Simulation summary

Calculations on AgCdSb [F-43m] with r2SCAN+rVV10 yield a mass per unit volume of 7.98 g/cm³, an energy relative to competing phases of 70 meV atom⁻¹, an energy of cohesion of 2.42 eV atom⁻¹ and a Fermi-level density of states of 0.28 per eV per atom. Calculations on PtSi15C16 [Cm] with DFT (r2SCAN) yield a G-modulus of 168 GPa and a Young modulus of 403 GPa. Calculations on Ti8Si(11-3) [C2/m] with DFT (PBEsol) yield a surface energy of 2.05 J m⁻². Calculations on K2GeSe3(210) [P-1] with r2SCAN+rVV10 yield a surface energy of 0.25 J m⁻². Calculations on the (100) surface of PbTiO4 [I41md] with DFT (r2SCAN) (remark: with the H2O split) yield an adsorption energy E_ads of H2O on a surface metal or metalloid cation of -1.39 eV and an adsorption energy difference (CO minus H2O) at a metal or metalloid cation site of 1.01 eV. Calculations on InS2 [C2/m] with hybrid DFT (HSE06) yield a theoretical minimum vertical gap between the valence and conduction bands of 1.96 eV. With r2SCAN+rVV10, against HSE06's band edges, we obtain for molybdenum on the magnesium site (Mo_Mg) in Mg3Se2S [Cc] a donor level below the CBM of 1.60 eV, an acceptor ionization energy of 3.12 eV and an ionisation energy of the defect's deepest level with respect to the closer band edge of 1.60 eV. Calculations on LiCuCl4(010) [P21/c] with r2SCAN+rVV10 yield a surface energy of 0.29 J m⁻². Calculations on Sc5Cu2Sb [I4/mcm] with DFT (PBEsol) yield a magnetization M of 0.00 μB per atom. Calculations on wolframite-type MnMoO4 [P2/c] with r2SCAN+U+rVV10 yield a compression modulus of 136 GPa. Calculations on PbGe7(100) [P-43m] with DFT (LDA) yield a surface energy of 0.84 J m⁻². Calculations on calcium on the titanium site (Ca_Ti) in Bi2Ti4O11 [C2/m] with the study of a defect (r2SCAN, against HSE06's band edges) yield a formation energy of the defect with the Fermi level at mid-gap, under growth conditions that favour it of 2.21 eV. With the study of adsorption in HSE06+D4 (starting from r2SCAN's structures), we obtain for AcIr3Ga2(11-21) [P6/mmm] a HSE06+D4 adsorption energy of hydrogen of -1.02 eV. With r2SCAN+U, we obtain for zircon-type HoCrO4 a volume per atom of 12.9 Å³ per atom. When HoCrO4 (I41/amd) is measured, the volume is 13.21 Å³/atom (diffraction). With DFT (r2SCAN), we obtain for Pd3Ga7 [Im-3m] a G-modulus of 48 GPa and a Young modulus of 125 GPa. Calculations on BaCaMg2P2F2 [P4/nmm] with DFT (r2SCAN) yield a G-modulus of 24 GPa and a Young modulus of 62 GPa. Calculations on Mg2SeS [I-42d] with the study of doping limits (r2SCAN+rVV10, against HSE06's band edges) yield an n-type doping limit below the conduction band minimum of -0.64 eV, an EF − EV at the p-type doping limit of 0.46 eV and a minimum of the electron and hole doping limits of -0.64 eV. With r2SCAN+rVV10, we obtain for the (01-18) surface of NdDy [R3m] a surface energy of 1.08 J m⁻². Calculations on Ta4CN3(100) [Pm-3m] with DFT (r2SCAN) yield a surface energy of 1.25 J m⁻². Calculations on Ga2SiTe [P-4m2] with r2SCAN+rVV10 yield a volume per atom of 25.4 Å³ per atom. Calculations on ReAl [P4/nmm] with DFT (r2SCAN) yield a G-modulus of 161 GPa and a Young modulus of 394 GPa. With r2SCANh, we obtain for Mg18Hg17GeS36 [C2] a mass per unit volume of 4.84 g/cm³ and an energy relative to competing phases of 54 meV atom⁻¹. Calculations on Heusler Co2TiSi(110) with RPBE yield a RPBE-calculated chlorine adsorption energy ΔE_Cl* of -1.778 eV. Calculations on Y3HfO6 [P21/m] with DFT (r2SCAN) yield a mass per unit volume of 6.86 g/cm³, an energy relative to competing phases of 194 meV atom⁻¹ and an energy of cohesion of 7.16 eV atom⁻¹. With DFT (r2SCAN), we obtain for Th3Mn2Ge7 [Cmmm] a volume per atom of 20.3 Å³ per atom. With DFT (r2SCAN), we obtain for Zr2SnC MAX phase(10-10) an E_vac − EF of 3.74 eV. Calculations on HfTe4 [P4/mcc] with hybrid DFT (HSE06) yield a mass per unit volume of 7.20 g/cm³ and an energy relative to competing phases of 30 meV atom⁻¹. With r2SCANh, we obtain for Ag4BiIn3(SeO4)8 [C2/m] a theoretical E_gap of 2.81 eV. Calculations on Ag2S [Cmcm] with r2SCAN+rVV10 yield a compression modulus of 46 GPa. With DFT (r2SCAN), we obtain for V2WMo [F-43m] a magnetization M of 0.00 μB per atom. Calculations on Ca5Sb2Te2 [R-3m] with hybrid DFT (HSE06) yield a magnetization M of 0.00 μB per atom. With r2SCAN+rVV10, we obtain for InGa3Sb4 [P-43m] a volume per atom of 29.9 Å³ per atom.